DFT results

tetragonal GeCO4 (#125) / MACE-MPA-0 (machine-learned potential) / formation energy from the elements -0.9 eV atom⁻¹
orthorhombic SrMgO2 (#62) / rigid-ion Morse (force field) / Debye temperature ΘD from the average sound velocity 405.1 K
orthorhombic HfTa3Si4 (#47) / PET-OMAD-S (machine-learned potential) / minimum optical phonon frequency ω_min at the Γ point (imaginary modes negative) -88.78 cm⁻¹
tetragonal W2NiCuAl4 (#123), biaxial ε∥ = +1.6%, (001) plane / DFT (PBE) / density of states N(E) averaged over approximately EF ± 0.2 eV 0.681 states/eV per atom
monoclinic GeSiN2O (#8) / DFT (r2SCAN) / effective mass of electrons 0.40 m₀
MnI2, sheet, +2% uniaxial strain along a shortest lattice vector / DFT (PBEsol) (remark: doubtful) / effective mass of electrons 1.00 m₀
BN, sheet / HSEsol / ionization energy 6.7 eV
W2MoS5Se, 2D sheet, -0.5% uniaxial strain along the shortest lattice vector / HSE06@PBE / theoretical minimum direct energy gap 2.318 eV
ZrVMnOs (F-43m) / DFT-LDA (remark: doubtful: it includes the strain energy of another functional's geometry) / formation energy from the elements -0.2 eV atom⁻¹
SnO2 (Fd-3m), at 1.5 GPa / MACE-MPA-0 (machine-learned potential) / V/N 29 Å³/atom; vs lab value: SnO2 (P42/mnm) at ambient pressure: volume 11.91 Å³/atom (diffraction)
hexagonal LiNbS2 (#187), biaxial ε∥ = -1%, (0001) plane / LAK / theoretical energy gap 0.0 eV
tetragonal BaNi4Sn2 (#140) / DFT (PBE) / magnetization M 0.0 Bohr magnetons per atom
CsCl-type LaZn / DFT (PBE) / V/N 27 Å³/atom; vs lab value: volume 26.37 Å³/atom (diffraction)
Sc2AlN3 (I4/mmm) / DFT (PBE) / G_Hill 154.9 GPa / modulus of elasticity (Hill average) 370.2 GPa / elastic stiffness c11 418.8 GPa / elastic stiffness c12 53.58 GPa / elastic stiffness c13 126.7 GPa
orthorhombic MgGeP2 (magnesium germanium phosphide) (#33) / DFT (r2SCAN) / theoretical minimum direct energy gap 1.926 eV; vs lab value: MgGeP2 (sphalerite, F-43m): band gap 2.0 eV
HfSiC2 (P3m1) / DFT (PBEsol) / calculated density 7.345 g/cm^3 / mean NN distance 1.971 Å / a 3.309 Å / c lattice constant 16.50 Å / mean distance between the hafnium site and the 4 closest atoms 2.120 Å